{"formula": "MgAgAl(111) surface", "sg": "No. 38", "xc": "r²SCAN", "surface formation energy [J/m2]": 0.97}
{"formula": "Li2In2GeSe6", "sg": "No. 9", "xc": "r2SCAN+rVV10", "V/N [Å^3/atom]": 25.8, "lab value": "volume = 25.68 Å³/atom (296 K, diffraction)"}
{"formula": "NiOsSb6(010) surface", "sg": "No. 12", "case": "non-spin-polarized", "xc": "GGA-PBEsol", "surface formation energy [J/m2]": 0.88}
{"formula": "FeNiPt6", "sg": "P4/mmm", "xc": "r²SCAN", "total magnetic moment per atom [μ_B/atom]": 0.77}
{"formula": "orpiment (As2S3)", "sg": "P21/c", "xc": "the study of doping limits (r2SCAN+rVV10, against HSE06's band edges)", "n-type dopability limit below the conduction-band minimum (CBM) [eV]": 0.375, "lowest Fermi level attainable by p-type doping, referenced to the VBM [eV]": 0.07}
{"formula": "Cu2SnSeS2", "sg": "No. 36", "xc": "HSE06+D3", "calculated minimum vertical gap between the valence and conduction bands [eV]": 0.87, "calculated Eg (with SOC) [eV]": 0.87, "density ρ [g/cm3]": 5.28, "formation energy ΔEcp relative to the most competing phases [meV per atom]": 8}
{"formula": "β-Ba3Y(BO3)3(11-20) surface", "xc": "r²SCAN", "surface formation energy [J/m2]": 0.84}
{"formula": "NaBa4Sb3O12", "sg": "No. 229", "xc": "r²SCAN", "shear modulus [GPa]": 79, "Young's modulus [GPa]": 194}
{"formula": "Ba2Sb2O7", "sg": "Imma", "case": "(110) surface", "xc": "r2SCAN+rVV10", "remark": "may be polar", "surface formation energy [J/m2]": 1.28}
{"formula": "Ni4GeB", "sg": "C2/c", "xc": "r²SCAN", "enthalpy of formation [eV per atom]": -0.24}
{"formula": "calcium tungstate (CaWO4)", "sg": "No. 13", "case": "(010) facet", "xc": "r²SCAN", "surface formation energy [J/m2]": 0.39}
{"formula": "CoSn23Ge8Te32", "sg": "No. 8", "xc": "r2SCAN+rVV10", "total magnetic moment per atom [μ_B/atom]": 0.00}